K3Sn(HF2)F6 [C2/c] by HSE06 → computed band gap 7.8 eV
Ag2Se [P4/nmm] by HSE06 → computed band gap 0.9 eV; vs experiment: Ag2Se (P212121): band gap = 0.2 eV (polycrystal)
UNpN2 [R-3m] by HSE06 → computed band gap 0.0 eV
Na3Ba3As2P [P-62m] by HSE06 → computed band gap 1.4 eV
FeV2Se4 [Cm] by HSE06 → computed band gap 0.5 eV
α-Na2S2 by HSE06 → computed band gap 1.9 eV
anti-CdCl2-type Cs2O by GW (G₀W₀@r2SCAN) → computed band gap 2.5 eV; vs experiment: band gap = 2.0 eV
TlBaVS4 [P2_1/m] by HSE06 → computed band gap 2.4 eV